Simulation summary

Formula	Space group	System	expt.	Method	Remark	Result
NbNi5	F-43m, cubic	at 1.5 GPa	-	rev-vdW-DF2	-	DOS near E_F (about ±0.2 eV) 0.763 states/eV per atom
In4Al2P3Sb2As	R3, rhombohedral	-1.5% biaxial strain in the (10-10) plane	-	evGW@r2SCAN	-	computed E_g^dir 0.505 eV
NbSe2Cl2	-	nanosheet, -2% uniaxial strain in its plane, at right angles to a shortest lattice vector	-	HSE12	-	electron band mass 1.15 mₑ
Co2Al3	P-3m1, trigonal	-	-	GGA-PBEsol	-	ΔH_f -0.46 eV/atom
Cd2TaN3	C2/m, monoclinic	+2.4% uniaxial strain along [100], other dimensions held	-	mBJ	-	computed E_g 2.00 eV
Ta2Al3	Cmcm	-	-	r2SCAN meta-GGA	-	largest Ta–ligand distance in the first coordination shell 3.065 Å
HfTaW2C4	C2/m, monoclinic	+1.6% biaxial strain in the (001) plane, other dimensions held	-	GGA-PBEsol	-	DOS near E_F (about ±0.2 eV) 0.245 states/eV per atom; strain energy per atom 13.62 meV per atom; direction-averaged in-plane stress σ_ip (positive for tension) 12.73 GPa
Pb3SnHf2O9	P4/mmm, tetragonal	at 1.5 GPa	-	GGA-PBEsol	-	computed E_g^dir 2.414 eV
RbPaF6	Cmme, orthorhombic	at 5 GPa	RbPaF6 (Cmme): a = 8.048, b = 12.025, c = 5.861 Å (diffraction, on the paper's own axes)	r2SCAN+D3(BJ)	-	cell parameter a 7.688 Å; lattice parameter b 9.723 Å; cell parameter along the c axis 6.618 Å; mass per unit volume 5.780 g/cm³; mean nearest-neighbor separation 2.227 Å; shortest F nearest-neighbour distance 2.100 Å
Rb3CrTe4	I-43m, cubic	-1.5% biaxial strain in the (001) plane	-	r2SCAN meta-GGA	-	mass per unit volume 4.147 g/cm³; mean nearest-neighbor separation 2.909 Å; shortest Cr nearest-neighbour distance 2.526 Å; largest Cr–ligand distance in the first coordination shell 2.526 Å; relative change in the (001) interplanar spacing 0.937 %
PbCdTe2	P3m1, trigonal	-	-	GLLB-SC	-	electron band mass 0.35 mₑ
FePd3Ni2	Cmmm	-	-	DFT-LDA	-	net magnetization 0.90 μB/atom
PbCd3S4	Pm, monoclinic	+1.5% biaxial strain in the (001) plane	-	TM	doubtful: it relaxed to a cell whose proportions differ from the given one's by over 8%	directional harmonic mean hole mass ⟨1/m_h*⟩⁻¹ 0.968 mₑ; strain energy per atom 2.475 meV per atom; direction-averaged in-plane stress σ_ip (positive for tension) 1.093 GPa
ordered Ba0.5Sr0.5Zn2O3	C2/m, monoclinic	-	-	PET-OMat-S (machine-learned potential)	-	frequency of the lowest Γ-point optical mode (negative values denote imaginary frequencies) -174.3 1/cm
Nb4O5	P42/nmc, tetragonal	+2.4% biaxial strain in the (100) plane	-	GGA-PBEsol	-	DOS near E_F (about ±0.4 eV) 0.360 states/eV per atom; direction-averaged in-plane stress σ_ip (positive for tension) 9.064 GPa
cadmium germanium nitride (CdGeN2)	I-42d, tetragonal	-	-	HSE06 hybrid DFT	-	cell volume per atom 13.0 Å³/atom
C6H16ClIN2Zn	C2/c, monoclinic	at 3 GPa	-	HSE06+D3(BJ)	-	computed E_g 6.08 eV
WIr	Cmmm, orthorhombic	+3% shear strain between [001] and [100]	-	r2SCAN+rVV10	-	DOS near E_F (about ±0.2 eV) 0.699 states/eV per atom; average Fermi velocity 4.137 10⁵ m/s
CrRuFeAl	F-43m, cubic	-	-	GGA-PBEsol	-	frequency of the lowest Γ-point optical mode (negative values denote imaginary frequencies) 218.6 1/cm
SrZnTi2N4	P4mm	-	-	r2SCAN meta-GGA	-	electron band mass 0.45 mₑ
ordered Rb0.4Na0.6Br	C2/m, monoclinic	+1% uniaxial strain along [001], other dimensions held	-	r2SCAN meta-GGA	doubtful: differences from other cells or methods may come from unequal k-meshes, smearings or other settings	electron band mass 0.37 mₑ
Ba2Pb4TiO8	I4/mmm, tetragonal	-	-	LAK	-	cell volume per atom 19.0 Å³/atom
SrTi2HfO6	P4/mmm, tetragonal	at 6 GPa	-	MACE-MPA-0 (machine-learned potential)	-	cell volume per atom 11.4 Å³/atom
Zr2PtS6	P-31m, trigonal	+2% biaxial strain in the (0001) plane, other dimensions held	-	r2SCAN+D3(BJ)	-	median energy of optical excitations 3.781 eV; strain energy per atom 7.248 meV per atom; direction-averaged in-plane stress σ_ip (positive for tension) 2.658 GPa
ordered YSc0.5In0.5N2	Pmm2, orthorhombic	-	-	HSE06 hybrid DFT	-	cell parameter a 3.342 Å; lattice parameter b 4.779 Å; cell parameter along the c axis 6.627 Å; mass per unit volume 6.176 g/cm³; mean nearest-neighbor separation 2.323 Å
UAuSb2	P4/nmm	+3% biaxial strain in the (001) plane	unstrained UAuSb2 (P4/nmm): a = 4.375, c = 9.831 Å	GGA-PBEsol	-	cell parameter a 4.477 Å; cell parameter along the c axis 9.364 Å; mass per unit volume 12.01 g/cm³; mean nearest-neighbor separation 3.041 Å; shortest U nearest-neighbour distance 3.199 Å; largest U–ligand distance in the first coordination shell 3.264 Å
ZrMo4Se10	P-3m1, trigonal	-	-	r2SCAN-L	doubtful: it includes the strain energy of another functional's geometry	ΔH_f -0.62 eV/atom
Mg4La4Li3CdIn4	P-43m	-	-	r2SCAN+SOC	-	ΔH_f -0.40 eV/atom
VFeGa	I4mm	-	-	GGA-PBEsol	-	bulk modulus K 202 GPa
ditantalum silicide (Ta2Si)	I4/mcm, tetragonal	-	-	vdW-DF3-opt1	-	DOS near E_F (about ±0.2 eV) 0.581 states/eV per atom
Nb9AsO25	P4/n	-	-	r2SCAN+rVV10	-	computed E_g 2.73 eV
W2Co3Ni3	R32	-	-	r2SCAN meta-GGA	-	cell volume per atom 11.6 Å³/atom